Task: estimate the DFT-PBEsol result for trigonal NaFeAlH₆ in P312, #149.
Answer: V/N 8.9 Å³ per atom

Q: What does HSEsol give for trigonal Cr₃NbHf₂N₆ in P3m1, #156 (at 10 GPa)?
A: The net magnetization is 0.61 μ_B/atom.

Q: What does DFT-PBEsol give for cubic Ba₂MnTaO₆ in Fm-3m, #225?
A: The V/N is 13.0 Å³ per atom.

Task: estimate the rMS-RPBEl result for monoclinic CrPd₂ in P2₁/m, #11.
Answer: density of states within about 0.4 eV of the Fermi energy 0.983 states/eV per atom and max. atomic spin moment m_s 3.173 μ_B

Task: estimate the hybrid DFT (HSE06) result for cubic CaTiPb₂O₆ in F-43m, #216 (on the lattice of SrTiPb2O6).
Answer: average distance from each atom to its closest neighbor 2.146 Å and mean distance between the calcium site and the 12 closest atoms 2.872 Å

Task: estimate the DFT-PBEsol result for V5Co7 in C2/m.
Answer: computed bandgap energy 0.00 eV

Q: What does revM06 give for trigonal C₂H₅NO₂ in P3₁, #144 (at 4 GPa)?
A: The computed lowest direct band-gap energy E_dir is 9.059 eV.
When C2H5NO2 (P31) at ambient pressure is measured, the optical gap is 4.86 eV (UV-vis transmission).

Task: estimate the DFT-PBEsol result for hexagonal PbTe in P6₃/mmc, #194 (-1% uniaxial strain along [0001]).
Answer: strain energy per atom 0.457 meV per atom and uniaxial normal stress (compression negative) -0.398 GPa

Q: What does DFT-PBEsol give for monoclinic HfNbCrN₃ in C2/m, #12 (remark: not the ground state)?
A: The density of states within about 0.4 eV of the Fermi energy is 0.434 states/eV per atom, the spin polarization ratio near the Fermi energy is 3.47 %, the maximum phonon frequency at Γ (simulation cell) is 679.5 1/cm, the max. atomic spin moment m_s is 2.056 μ_B and the energy relative to the ordered Imm2 structure is -8.062 meV per atom.

Q: What does r2SCAN+D3(BJ) give for orthorhombic Cu₂SnTe₃ in Imm2, #44?
A: The density of states within about 0.2 eV of the Fermi energy is 0.085 states/eV per atom.

Q: What does DFT (r2SCAN) give for cubic MoCo₄Pt in F-43m, #216 (remark: doubtful)?
A: The net magnetization is 1.05 μ_B/atom.

Q: What does optB88-vdW give for orthorhombic OsP in Pnma, #62?
A: The density of states within about 0.4 eV of the Fermi energy is 0.627 states/eV per atom.

Q: What does DFT (r2SCAN) give for monoclinic ScCrW₄ in Cm, #8 (at 6 GPa)?
A: The maximum distance from Sc to its first-shell neighbors is 3.216 Å and the change in cell volume is -2.437 %.

Q: What does r2SCAN+rVV10 give for monoclinic SnGeSeTe in Pm, #6 (+3% biaxial strain in the (001) plane)?
A: The unit-cell edge length a is 4.866 Å, the unit-cell edge length b is 4.227 Å, the lattice parameter c is 11.37 Å, the density is 5.652 g/cm3, the average distance from each atom to its closest neighbor is 2.708 Å and the minimum first-shell distance around Ge is 2.518 Å.

Task: estimate the DFT-PBEsol result for orthorhombic ScGeNO₂ in I2₁2₁2₁, #24.
Answer: conduction-band effective mass 0.52 m0

Q: What does hybrid DFT (HSE06) give for monoclinic La₂SiO₅ in C2/c, #15 (-1.5% biaxial strain in the (001) plane)?
A: The computed bandgap energy is 5.59 eV.
In experiments on La2SiO5 (P21/c), the optical gap is 4.94 eV (undoped, indirect Tauc plot, diffuse reflectance).

Task: estimate the MACE-MPA-0 (machine-learned potential) result for cubic Fe₃As in Pm-3n, #223.
Answer: formation energy from the elements -0.02 eV atom⁻¹

Q: What does DFT (r2SCAN) give for CaYAg2Ga4 in Amm2 (-3% uniaxial strain along [100])?
A: The maximum distance from Y to its first-shell neighbors is 3.794 Å and the average transverse strain is 0.810 %.

Q: What does rev-vdW-DF2 give for SrAt2 in P-3m1?
A: The incompressibility is 11 GPa.

Q: What does DFT-PBEsol give for α-Sr₂VO₄ (-0.5% biaxial strain in the (100) plane)?
A: The density of states within about 0.2 eV of the Fermi energy is 0.330 states/eV per atom, the spin polarization ratio near the Fermi energy is 82.99 %, the max. atomic spin moment m_s is 0.747 μ_B, the strain energy per atom is 0.719 meV per atom and the average in-plane stress (tensile positive) is -1.470 GPa.

Task: estimate the DFT (r2SCAN) result for monoclinic GaAl₄BP₆ in Cm, #8 (+3% uniaxial strain along [010], other dimensions held).
Answer: average distance from each atom to its closest neighbor 2.255 Å, minimum first-shell distance around P 1.997 Å and maximum distance from P to its first-shell neighbors 2.439 Å

Q: What does DFT (LDA) give for tetragonal PdCu₂Ag in P4/mmm, #123?
A: The elastic stiffness constant C13 is 170.8 GPa, the elastic stiffness constant C33 is 191.7 GPa, the elastic stiffness constant C44 is 95.21 GPa, the ν_VRH is 0.368, the longitudinal acoustic velocity (polycrystalline average) is 4.806 km/s and the isotropic aggregate V_S is 2.195 km/s.

Task: estimate the DFT (r2SCAN) result for high-pressure clinoenstatite (MgSiO₃) in C2/c, #15.
Answer: minimum first-shell distance around Mg 1.998 Å and maximum distance from Mg to its first-shell neighbors 2.310 Å

Task: estimate the LAK result for cubic Sr₂ScCuO₆ in Fm-3m, #225 (on the lattice of Sr2ScAuO6).
Answer: density of states within about 0.2 eV of the Fermi energy 0.538 states/eV per atom